Simulation summary

Compound	Space group	System	Functional	Remark	Result	experiment
Ga2AlP3	Cc	+1.5% uniaxial strain along [001]	SevenNet-0 (machine-learned potential)	-	volume per atom 21 A^3/atom	-
hexagonal CaLiP	P-62m	-	PBEsol	-	harmonic average of the effective mass of holes over crystal directions 0.315 m0; shear modulus (VRH average) 43.48 GPa; Young's modulus E in the Hill approximation 102.5 GPa; C11 97.07 GPa; C12 23.52 GPa	-
tetragonal O6SnSrTi2	P4/mmm	at 4 GPa	PBEsol	-	lattice parameter a 3.865 Å; cell parameter along the c axis 7.738 Å; calculated density 5.717 g/cc; average nearest-neighbor distance ⟨dNN⟩ 2.091 Å; Ti-site bond length averaged over the 6 nearest neighbours 1.933 Å	-
tetragonal Hf2N5Ti2V	I4/mmm	-1% biaxial strain in the (001) plane	MACE-MPA-0 (machine-learned potential)	-	volume per atom 10 A^3/atom	-
Ag2CdSn	P3m1	+3% biaxial strain in the (10-10) plane	PBEsol	-	density of states within about 0.2 eV of the Fermi energy 0.352 states/eV per atom; average electron speed at the Fermi level 9.335 10⁵ m/s	-
tetragonal AsIn2P	P-4m2	-	PBEsol	-	volume per atom 27 A^3/atom	-
trigonal PtSe6SnV	P3m1	+1.5% uniaxial strain along [11-20], other dimensions held	LDA	-	density of states within about 0.2 eV of the Fermi energy 0.395 states/eV per atom; spin polarisation in the vicinity of the Fermi level 72.47 %; maximum atom-resolved spin moment 1.568 μB	-
trigonal CdPbTe2	P3m1	-	PBEsol	-	volume per atom 39 A^3/atom	-
rhombohedral AlInO3	R32	-	PBEsol	-	volume per atom 11 A^3/atom	-
SSeSn	-	free-standing 2D crystal	MS2	doubtful	ionisation energy 6.3 eV	-
rhombohedral AlGa2InO6	R3	-2.25% uniaxial strain along [1-100]	LDA	doubtful	harmonic average of the effective mass of holes over crystal directions 1.411 m0	-
orthorhombic BiBrSe	Pnma	-0.8% uniaxial strain along [100]	LDA	-	volume per atom 28 A^3/atom	-
ScSbO3	R3m	-	r2SCAN	doubtful	harmonic average of the effective mass of holes over crystal directions 1.730 m0	-
trigonal RhTe2	P-3m1	on the lattice of CoTe2	LDA	-	density of states within about 0.2 eV of the Fermi energy 0.483 states/eV per atom; average electron speed at the Fermi level 7.367 10⁵ m/s	-
PtAs2	P-3m1	started as C2/m	HSE06	-	calculated E_gap 0.0 eV	PtAs2 (Pa-3): band gap 0.8 eV (thermal gap)
KLaHf2O6	C2/m	-	PBE	-	volume per atom 19 A^3/atom	-
Mg3Bi2	P-3m1	on the lattice of Mg3Sb2	PET-OMat-S+D3(BJ) (machine-learned potential)	-	shear modulus (VRH average) 15.42 GPa; Young's modulus E in the Hill approximation 42.53 GPa; C11 73.89 GPa; C12 57.87 GPa; C13 43.38 GPa; C33 89.96 GPa	unstrained Mg3Bi2 (P-3m1): shear modulus 13.4 GPa (resonant ultrasound spectroscopy), Young's modulus 36 GPa (by resonant ultrasound spectroscopy)
orthorhombic GeO8Si3	Cmmm	-1.5% biaxial strain in the (001) plane	HSE06@PBE	-	calculated E_gap 6.1 eV	-
cubic CaO4S	F-43m	-	RPBE	-	volume per atom 27 A^3/atom	CaO4S (Cmcm): volume 12.76 Å³/atom (diffraction)
orthorhombic NbO8Ti2V	Pmmm	+1% biaxial strain in the (100) plane	PBEsol	-	volume per atom 11 A^3/atom	-
monoclinic CdMgO6Zn4	Cm	-2.4% uniaxial strain along [010], other dimensions held	PBE	-	electron band mass 0.16 m0	-
hexagonal Ge3Si3V10	P-62m	-	SevenNet-0 (machine-learned potential)	-	heat of formation -0.4 eV atom⁻¹	-
trigonal HgS4Zn3	P3m1	-1.5% biaxial strain in the (0001) plane	PBE	without LO-TO splitting	highest phonon wavenumber at q = 0 (without LO–TO splitting) 327 cm⁻¹	-
trigonal Ga2In2SSe3	P3m1	+1.5% biaxial strain in the (0001) plane	PET-OMat-S+D3(BJ) (machine-learned potential)	-	strain energy 3.335 meV atom⁻¹; mean in-plane stress (negative in compression) 1.322 GPa	-
HfNbV2O8	P2	-	CHGNet 0.3.0 (machine-learned potential)	without LO-TO splitting	highest phonon wavenumber at q = 0 (without LO–TO splitting) 724 cm⁻¹	-
GaAlAs2	C222	-	PBE	-	longest As bond length in the first coordination shell 2.499 Å	-
thortveitite-type In2Ge2O7	C2/m	+0.8% uniaxial strain along [100]	PBE	-	volume per atom 13 A^3/atom	unstrained In2Ge2O7 (C2/m): volume 12.54 Å³/atom (diffraction)
hexagonal BGaN2	P-62m	at 2 GPa	vdW-DF	-	harmonic average of the effective mass of holes over crystal directions 1.184 m0	-
trigonal SSeTe2W2	P3m1	-	r2SCAN+D3(BJ)	-	harmonic average of the effective mass of holes over crystal directions 0.803 m0	-
Pd2CuAl	P-6m2	at 4 GPa	r2SCAN+rVV10	-	density of states within about 0.2 eV of the Fermi energy 0.462 states/eV per atom	-
rhombohedral NiPtSTe	R3m	-	rev-vdW-DF2	-	density of states within about 0.2 eV of the Fermi energy 0.684 states/eV per atom; average electron speed at the Fermi level 4.586 10⁵ m/s	-
monoclinic Al3BN4	Pm	-	PBE	doubtful: it includes the strain energy of another functional's geometry	heat of formation -1.2 eV atom⁻¹	-